## trigonal cesium antimony chloride [P321]
revPBE+D3 results
volume per atom: 34.3 A^3/atom
measured: volume 33.68 Å³/atom (diffraction)

## lawsonite (CaAl2Si2O7(OH)2·H2O) [Cmcm]
revPBE results
volume per atom: 9.4 A^3/atom
measured: volume 8.89 Å³/atom (296 K, diffraction)